DFT results

Nb6AlIr in Pm-3 was studied in GGA-PBEsol, where its isotropic aggregate V_P equals 5.874 km s⁻¹, its S-wave velocity of the polycrystalline material equals 3.150 km s⁻¹ and its elastic Debye temperature θ_D equals 408.9 K.
ZnPb3 in Pm-3m was studied in GGA-PBE, where its atomic volume equals 28.6 Å3/atom.
Within r2SCAN meta-GGA, an ultrathin sheet of PVC2 (remark: doubtful) is found to have a conduction band minimum below the vacuum level of 6.12 eV.
ordered AlSb0.75As0.25 in P-43m was studied in r2SCANh, where its computed bandgap energy equals 1.63 eV.
The (100) surface of In5P4As in Imm2 (4.2 Å film) was studied in GGA-PBE, where its ionization energy equals 5.34 eV.
A (101) slab of thallium monoselenide in I4/mcm (5.2 Å thick) was studied in GGA-PBE, where its ionization energy equals 4.49 eV.
Hf replacing Ta (Hf_Ta) in ordered LiTa0.5Nb0.5O3 in R-3 (substitution level 1/4) was studied in GGA-PBEsol, where its average distance from the dopant site to its 6 nearest neighbors equals 2.055 angstrom and its ΔV/V (per-atom volumes) equals 0.985 %.
An ultrathin sheet of AlNbTe4 in P2/m (number of layers: 2) was studied in PBE+D3(BJ), where its E_vac − E_F equals 4.99 eV.
Within GGA-PBEsol, a (110) slab of Ir4Pt in I4/m (12.9 Å thick) is found to have a mean NN distance of 2.641 angstrom, a separation of the film's two opposite outermost atomic planes of 11.70 angstrom and a shortest interatomic distance d_min of 2.588 angstrom.
HfSnS4 in Imma was studied in GGA-PBEsol (remark: doubtful: the gap is so narrow that the bands may be inverted), where its hole eff. mass (directional harmonic avg.) equals 0.404 m₀.
MoSSe in P-6m2 was studied in HSE03, where its computed widest gap in the density of states around E_F equals 1.023 eV and its computed HOMO-LUMO energy gap ΔE_HL equals 1.023 eV. Measurements on MoSSe (P3m1) find a band gap of 1.96 eV (film, 1 layer, 13 K, scanning tunnelling spectroscopy).
Within GGA-PBEsol, Y2Sc3AlN6 in Cm is found to have an atomic volume of 11.9 Å3/atom.